Simulation summary

- Ag₂TiWO₆ (space group R3): DFT-HSE06 theoretical minimum direct band gap 3.048 eV
- ScMn2Co5B2 (space group P4/mbm): DFT-PBE formation energy per atom -0.19 eV/atom
- wurtzite gallium monoarsenide (space group P6₃mc): DFT (LDA) mean atomic volume 22.1 Å^3/atom [experiment: GaAs (F-43m): volume 22.59 Å³/atom (diffraction)]
- Mo2SeTe3 (space group P-3m1), P-3m1 order with 20% unlike pairs: DFT (LDA) B0 47 GPa